Computed values

When tetragonal In2TeS4 (I-4) is calculated with HSE06, the calculated least direct gap is 1.27 eV and the calculated band gap with spin-orbit coupling is 0.47 eV.
We ran r2SCAN on Rb2NaBiF6 (Fm-3m) and found that its energy of formation is -2.83 eV/atom.
We ran r2SCAN+rVV10 on the (011) surface of S2N2 (P21/c) and found that its surface energy is 0.17 J/m2.
When tetragonal TaMn2Pt9 (P4/mmm) is calculated with r2SCAN, the volume is 15.2 Å³/atom.
When rhombohedral Mg4Pt2Ag (R-3m) is calculated with r2SCAN, the energy of formation is -0.64 eV/atom.
We ran r2SCAN on the (10-14) rhombohedral Hf2Co17 surface (R-3m) and found that its surface energy is 2.47 J/m2.
We ran r2SCAN on α-NaMnO2 (C2/m) and found that its largest atomic moment is 3.22 μB, its magnetisation is 0.00 T and its lead of parallel spins over the best other order is -73 meV per magnetic atom. As measured, it has an ordered moment of 2.92 μB (for Mn, neutron powder diffraction).
When trigonal ordered CdTe0.2Se0.8 (P3m1) is calculated with r2SCAN, the volume is 30.1 Å³/atom.
When the (110) surface of CdSb2 (I4122) is calculated with r2SCAN, the surface energy is 0.34 J/m2.
We ran HSE06 on elpasolite Rb2NaGaF6 and found that its calculated least direct gap is 8.67 eV.
When tetragonal ZnGaAlTe4 (I-4) is calculated with r2SCAN, the energy of formation is -0.52 eV/atom.
We ran r2SCAN on YFe2Al2B (P4/mmm) and found that its shear modulus is 87.4 GPa and its Young's modulus is 207 GPa.
When rhombohedral Ca3SiO5 is calculated with HSE06, the calculated least direct gap is 4.82 eV.
We ran r2SCAN on triclinic Y4Zr3O12 (P1) (non-spin-polarized) and found that its energy of formation is -3.84 eV/atom.
We ran r2SCAN on the (11-1) monoclinic CuAlTeS surface (Cc) and found that its surface energy is 0.46 J/m2.
We ran r2SCAN+rVV10 on the (001) orthorhombic K2MoS4 surface (Pnma) and found that its ionization energy is 5.21 eV.
When antifluorite Na2O is calculated with r2SCANh, the net moment is 0.00 μB/atom.
We ran r2SCAN+U, by a search for non-collinear orders on rhombohedral Mn2FeCr3O8 (R-3m) and found that its net moment with spins free to turn is 0.00 μB per formula unit.
We ran RPBE against the same mixture relaxed again on tetragonal Ta4ZnB (P4/mcc) (compare: mixture) and found that its energy in RPBE above the mixture of its competing phases is 9 meV per atom.
When BiInO4 (Cmmm) is calculated with r2SCAN, the volume is 13.4 Å³/atom.
When orthorhombic Ag2CdBr4 (Cmmm) is calculated with r2SCAN+rVV10, the density is 5.80 g/cm³, the energy above competing phases is 5 meV/atom and the cohesive energy is 2.64 eV/atom.
We ran PET-OMat corrected by r2SCAN+U on monoclinic Sr12Zn2Co6O25 (C2/m) and found that its difference between the largest and the smallest expansion along the cell's axes, from 300 K to 1200 K, in dynamics under a potential corrected by DFT is 4.2 10⁻⁶/K and its size of the mean linear thermal expansion from 300 to 1200 K is 20.2 10⁻⁶/K.
We ran r2SCAN on orthorhombic Sr3RhSn3 (Imm2) and found that its ratio of the density of states at the Fermi level to its mean on the fuller side is 0.982 and its mean density of states on the fuller side is 0.62 per eV per atom.
We ran r2SCAN+rVV10 on La2SnSe (I41/amd) and found that its energy of formation is -1.61 eV/atom.